orthorhombic yttrium molybdate (space group Pbcn); PBEsol; net magnetic moment μ: 0.00 μ_B/atom
hexagonal FePZr (space group P6̄2m); r²SCAN; maximum atomic magnetic moment μ_max: 2.15 μB; μ_0M_s: 0.00 T; absolute value of the spin polarization at EF: 0.00 %; energy gain of the FM state over the most stable alternative spin configuration: -88 meV per magnetic atom
orthorhombic BiS₂SbSe₂ (space group Cmc2₁); r²SCAN+rVV10; formation energy per atom: -0.30 eV/atom
α-sodium molybdate; an optimally tuned hybrid (PBE-based); tuned short-range Fock exchange fraction α: 24.3 %; spread Ω of the Wannier function used in the optimal tuning: 1.06 Å²
Sr2PtO3 (space group Ama2); HSE06; calculated E_gap: 2.60 eV
orthorhombic As₂Ga₄O₉ (space group Pbam); HSE06; calculated smallest direct gap: 4.86 eV; calculated band gap in the presence of spin-orbit coupling: 4.86 eV; crystallographic density Dx: 5.12 g cm⁻³; decomposition energy ΔEd (compound minus competing phases): 14 meV atom⁻¹
tetragonal Hf₄N₄Ti (space group I4/m); r²SCAN; shear modulus: 125 GPa; Young's modulus: 318 GPa
Be7C2N2 (space group P-4m2); r²SCAN; crystallographic density Dx: 2.57 g cm⁻³; decomposition energy ΔEd (compound minus competing phases): 46 meV atom⁻¹; cohesive energy: 5.34 eV/atom
tetragonal AgCdCuGeSe₄ (space group I4̄); DD-r²SCANH with spin-orbit coupling; offset of the lowest direct gap above the band gap computed with DD-r²SCANH: 0.00 eV
orthorhombic BPtRe₅ (space group Cmcm); r²SCAN; net magnetic moment μ: 0.00 μ_B/atom
triclinic Ge₅Pt₇Sb₂Ti₅W (space group P1); r²SCAN; bulk modulus B0: 154 GPa
triclinic copper(II) nitrate (space group P1̄); r²SCAN+U+rVV10; calculated E_gap: 1.80 eV
cubic PdSn₂ (1 1 0) (space group Fm3̄m); PBEsol; surface formation energy: 0.74 J/m²
UMoO6 (space group C2/m); r²SCAN+rVV10; crystallographic density Dx: 5.97 g cm⁻³; cohesive energy: 6.29 eV/atom
trigonal K₂O₈RbTmV₂ (space group P3̄m1); HSEsol (remark: 4f levels left out); calculated E_gap: 5.09 eV
monoclinic Ca₃Cd₇Cl₁₀H₁₀O₁₀ (space group P2₁/m); HSE06+D3; formation energy per atom: -1.55 eV/atom
P20S3 (space group Pc); r²SCAN+rVV10; formation energy per atom: -0.01 eV/atom
tetragonal CrN₄Ti₂V (1 0 0) (space group I4̄m2); r²SCAN; surface formation energy: 1.34 J/m²
hexagonal B₆Re₅ (space group P6₃/mmc), dilute Cu dopant; r²SCAN; solution energy of Cu: 2.33 eV; solution energy of Cu at the solubility limit: 2.33 eV; volume change per Cu solute atom: -1.7 Å^3; excess of the dissolution enthalpy at saturation over its element-referenced value: 0.00 eV
orthorhombic MoN₂Ti (space group Pmmn); r²SCAN; shear modulus: 216 GPa; Young's modulus: 532 GPa
cubic NiRh₃ (1 1 1) (space group Pm3̄m); r²SCAN; work function Φ: 5.01 eV
FrRu2P2 (space group I4/mmm); r²SCAN; volume per atom: 23.6 A^3/atom
cubic Ag₆Ba₁₂Na (space group Im3̄), neutral Na-site vacancy, Na-rich; r²SCAN; ΔEf: 0.68 eV
cubic perovskite AgF₃Mg; a hybrid's calculation of manganese's light (HSE06 ΔSCF on r²SCAN+U's structure, scaled to measurement); Mn²⁺ photoluminescence (PL) energy: 2.13 eV
rhombohedral ordered GaGeSe₀.₅S₀.₅ (space group R3m); r²SCAN+rVV10; volume per atom: 23.1 A^3/atom
hexagonal N₁₁Si₉ (space group P6/m); r²SCAN; volume per atom: 12.2 A^3/atom
trigonal Al₂HfRu₃ (112̄0) (space group P3̄m1); RPBE; nitrogen adsorption energy calculated with the RPBE functional: -0.66 eV
cubic AsRh₂ (1 1 1) (space group Fm3̄m); RPBE; hydrogen adsorption energy calculated with the RPBE functional: 0.24 eV
orthorhombic AlCl₆Ir (space group Fdd2); r²SCAN+rVV10; net magnetic moment μ: 0.00 μ_B/atom
orthorhombic InMgPSe (space group Pmn2₁); HSE06 with spin-orbit coupling where it matters, at 300 K; HSE06 hole DOS mass: 1.13 m_e
K2Ca(HF2)4 (space group P4/nnc), (103) surface; r²SCAN; surface formation energy: 0.23 J/m²
orthorhombic cesium zirconate (space group Cmcm), ion: Cu, by: interstitial, directions: 1; HSE06 (on a learned potential's structures, which DFT didn't relax again where its forces were small, with any size correction from that potential's own relaxations, and in HSE06's lattice) (remark: here with no correction for the supercell's size); HSE06-calculated migration energy Em of Cu_i along the easiest route: 1.02 eV